Calculated properties

- Sn2GeSi3N8 [Pm, no. 6], -2% biaxial strain in the (001) plane: PBEsol (remark: doubtful) m_h* (harmonic average over directions) 2.661 m_0
- Pb2HfTiO6 [I4mm, no. 107], -2% biaxial strain in the (100) plane: r²SCAN CBM effective mass 0.50 m_0
- LaNi4Au [P-6m2, no. 187]: MACE-MPA-0 (machine-learned potential) bulk modulus 122 GPa
- LaSc2S4Br [P4/mmm, no. 123], +4.5% shear strain between [001] and [100]: PBEsol CBM effective mass 0.72 m_0
- MgCdHg2Te4 [Pmm2], +1.5% uniaxial strain along [001]: HSE06@PBE calculated min. direct gap 0.953 eV
- W2NbCN2 [Pm, no. 6]: rVV10 atomic volume 11.6 Å³ per atom
- KLaSn2O6 [P4/mmm, no. 123]: PBEsol calculated min. direct gap 2.013 eV
- Fe2Co4InAl [R-3m, no. 166], +2.4% biaxial strain in the (0001) plane: r²SCAN+rVV10 magnetic moment per atom 1.32 μB/atom
- RbMnSb [P4/nmm]: PBE0 calculated energy gap 2.37 eV
- NaLiV4O10 [Pm, no. 6]: PBE+U magnetic moment per atom 0.12 μB/atom
- B3AlN2P2 [P3m1]: HSE06 calculated energy gap 1.58 eV
- TaAs [I41md], +1% biaxial strain in the (001) plane, other dimensions held: PBE (remark: without LO-TO splitting) highest phonon wavenumber at q = 0 (without LO–TO splitting) 245 1/cm [measured: unstrained TaAs (non-centrosymmetric body-centred tetragonal, I41md): highest zone-centre phonon 260.9 cm⁻¹ (single crystal, 300 K, polarized Raman scattering)]